Q: What does DFT-HSE06 give for SiNH₂F₃ (C222₁)?
A: The calculated least direct gap is 8.91 eV.

Task: estimate the DFT-HSE06 result for SnBi₂Tl₂O₆ (P-3).
Answer: calculated least direct gap 3.16 eV and calculated band gap with spin-orbit coupling 2.15 eV

Task: estimate the HSE06+D3 result for Cd₂LaI₇ (C2/m).
Answer: calculated least direct gap 2.80 eV, calculated band gap with spin-orbit coupling 2.42 eV, density 5.84 g/cm³ and energy above competing phases 11 meV/atom

Q: What does DFT-HSE06 give for CuNH₂ (Cmcm)?
A: The calculated least direct gap is 3.58 eV.

Task: estimate the DFT-HSE06 result for SnPbS₂ (P2₁/m).
Answer: calculated least direct gap 1.54 eV

Q: What does DFT-HSE06 give for SrCaO₄ (P2/c)?
A: The calculated least direct gap is 5.24 eV, the density is 3.81 g/cm³ and the energy above competing phases is 20 meV/atom.

Q: What does DFT-HSE06 give for Pb3TiO6 (R3)?
A: The calculated least direct gap is 2.82 eV and the calculated band gap with spin-orbit coupling is 2.75 eV.

Task: estimate the DFT-HSE06 result for NbS2Br2 (P-1).
Answer: calculated least direct gap 2.47 eV

Q: What does DFT-HSE06 give for NbBiO₄ (P2/c)?
A: The calculated least direct gap is 3.34 eV, the calculated band gap with spin-orbit coupling is 3.08 eV, the density is 7.70 g/cm³ and the energy above competing phases is 26 meV/atom.
In experiments on NbBiO4 (phase not stated), the band gap is 2.6 eV and the density is 7.297 g/cm³ (from XRD lattice parameters). In experiments on NbBiO4 (P-1), the optical gap is 3.36 eV (at an unstated temperature, by diffuse reflectance, on a polycrystal).

Task: estimate the r²SCAN+rVV10 result for LiRbSe (P4/nmm).
Answer: calculated least direct gap 3.04 eV

Task: estimate the DFT-r2SCAN result for tetragonal BiOI.
Answer: calculated least direct gap 2.21 eV
In experiments on BiOI (P4/nmm), the smallest direct gap is 1.94 eV (298 K, optical absorption).

Q: What does DFT-HSE06 give for AlSbO₄ (Cmmm)?
A: The calculated least direct gap is 3.82 eV.